Computed values

AgCs2Se4Ta [Fddd], uniaxial strain ε = +1% along [010]
functional: DFT-r2SCAN
mean atomic volume: 36.4 Å3/atom

TiNiPd2 [P4/mmm]
functional: r2SCAN+rVV10
mean atomic volume: 13.5 Å3/atom

rock-salt SSn [Fm-3m]
functional: r2SCANh
remark: doubtful: the cell's symmetry or starting geometry may have kept it from a lower structure
mean atomic volume: 24.3 Å3/atom
expt.: volume = 24.39 Å³/atom (diffraction)

CdMgO3Zn [P3m1], at a pressure of 15 GPa
functional: WC
mean atomic volume: 11.9 Å3/atom